FePtNi4 (space group Cmmm), +3% biaxial strain in the (100) plane / DFT-r2SCAN / calculated band gap: 0.0 eV
C4I4S3 (space group P-1, triclinic) / DD-RSH-CAM / calculated band gap: 1.9 eV
CrMoRu6 (space group P-6m2), +3% uniaxial strain along [11-20] / DFT-PBEsol / calculated band gap: 0.0 eV
Pb3CdSSe3 (space group Imm2, orthorhombic), +2% uniaxial strain along [100], other dimensions held / M06-SX / calculated band gap: 1.6 eV
Mo2GaC (space group P-6m2, hexagonal), +2.25% shear strain between [1-100] and [11-20] / DFT-HSE06 / calculated band gap: 0.0 eV; vs experiment: unstrained Mo2GaC (P63/mmc): band gap 0 eV (a metal, no gap)
ZrTiGe2O8 (space group I-4), -1.2% biaxial strain in the (001) plane / DFT-HSE06 / calculated band gap: 4.5 eV
TaMoN2 (space group Pmm2, orthorhombic) / DFT-PBEsol / calculated band gap: 0.0 eV
ScFeC2 (space group Amm2, orthorhombic), +0.8% biaxial strain in the (001) plane / HISS / calculated band gap: 0.0 eV